Simulation summary

tetragonal ordered ZnTe0.5Se0.5 in P-4m2, #115
functional: HSEsol
net moment: 0.00 μB/atom

α-CuV2O6 in P-1
functional: r2SCAN+U+rVV10
largest atomic moment: 0.71 μB
magnetisation: 0.00 T
lead of parallel spins over the best other order: -6 meV per magnetic atom
experiment: ordered moment = 0.72 μB (for Cu, assuming one of two possible magnetic structures, extrapolated to 0 K, by neutron diffraction, on a powder)

orthorhombic Cd2ZnS3 in Cmc21, #36
functional: r2SCAN meta-GGA
volume: 23.3 Å³/atom

monoclinic Fe7Ni5 in C2/m, #12, double counting: fixed, bands: r2scan, kelvin: 300
functional: r2SCAN+DMFT at 300 K with a fixed double counting, paramagnetic
paramagnet's gap by DMFT: 0.0 eV
paramagnet's largest lasting local moment along one axis by DMFT: 1.90 μB
largest instantaneous local moment along one axis by DMFT: 2.45 μB

Bi in Im-3m
functional: r2SCAN meta-GGA
density: 11.17 g/cm³
energy above competing phases: 228 meV/atom
cohesive energy: 2.05 eV/atom
states at Fermi level: 0.63 per eV per atom
experiment: Bi (R-3m): cohesive energy = 210 kJ/mol (atomization enthalpy at 0 K); Bi (rhombohedral, R-3m): density = 9.8 g/cm³ (298 K)

monoclinic Lu2Co3Si5 in C2/c, #15
functional: r2SCAN meta-GGA
density: 7.87 g/cm³
energy above competing phases: -6 meV/atom
cohesive energy: 5.31 eV/atom
states at Fermi level: 0.30 per eV per atom

cubic ScGaO3 in Pm-3m, #221
functional: HSE06 hybrid DFT
volume: 10.4 Å³/atom

tetragonal Fe5B3 in I4/mcm, #140
functional: r2SCAN meta-GGA
net moment: 1.45 μB/atom